Y2LuAlO6 (#148) / SevenNet-l3i5 (machine-learned potential) / mean atomic volume: 12.3 Å³ per atom
RuNiZnGa (#216) / HSE06 / mean atomic volume: 12.7 Å³ per atom
HfSe2Br2 (#12) / r²SCAN+D3(BJ) / mean atomic volume: 27.2 Å³ per atom
Ac4N2O3 (C2/m) / r²SCAN / mean atomic volume: 21.7 Å³ per atom
HgTe (P42/mnm) / r²SCANh / mean atomic volume: 37.2 Å³ per atom [lab value: HgTe (F-43m): volume 33.70 Å³/atom (diffraction)]
Sr4GeSI2 (#10) / PET-OMat-S (machine-learned potential) / mean atomic volume: 36.2 Å³ per atom
wurtzite CdS, +1% uniaxial strain along [0001] / PET-OMat-S (machine-learned potential) / mean atomic volume: 26.3 Å³ per atom [lab value: unstrained CdS (P63mc): volume 25.12 Å³/atom (diffraction)]
Fe3Ge (#223) / PET-OMat-S (machine-learned potential) / mean atomic volume: 12.0 Å³ per atom [lab value: Fe3Ge (P63/mmc): volume 12.21 Å³/atom (diffraction)]
RuPdZn2 (#225) / PBEsol / mean atomic volume: 13.4 Å³ per atom
KMgP (#129) / r²SCAN+rVV10 / mean atomic volume: 24.5 Å³ per atom
Pd3Zn (#187) / rSCAN / mean atomic volume: 14.6 Å³ per atom
InGa3Se4I4 (P1) / PET-OMat-S+D3(BJ) (machine-learned potential) / mean atomic volume: 31.9 Å³ per atom
LiCo2GaO4 (#121) / HISS (remark: not the ground state) / mean atomic volume: 11.3 Å³ per atom
InBiO4 (C2/c) / r²SCAN+rVV10 / mean atomic volume: 12.5 Å³ per atom
TlKF2 (#166) / LDA / mean atomic volume: 18.3 Å³ per atom
GeSi6C (#160), +1.6% uniaxial strain along [1-100] / GFN1-xTB (tight binding) / mean atomic volume: 20.0 Å³ per atom
Cd3Zn2Se3STe (#8), +1% uniaxial strain along [010] / CHGNet 0.3.0+D3(BJ) (machine-learned potential) / mean atomic volume: 26.3 Å³ per atom
Zn3ZrTi2N6 (#157) / PBEsol / mean atomic volume: 11.0 Å³ per atom
Sc4SbTe4 (#12) / r²SCAN / mean atomic volume: 28.0 Å³ per atom
Sn2Mn2S3Te (#6) / LDA / mean atomic volume: 22.7 Å³ per atom
half-Heusler TiFeTe / r²SCAN+rVV10 / mean atomic volume: 16.5 Å³ per atom
BaPtWO6 (#149) / r²SCAN0+SOC / mean atomic volume: 15.1 Å³ per atom
Sr3GeO5 (#215) / HSE06 / mean atomic volume: 16.6 Å³ per atom
BeMgZn2S4 (#111), -0.5% biaxial strain in the (100) plane / PBEsol / mean atomic volume: 18.5 Å³ per atom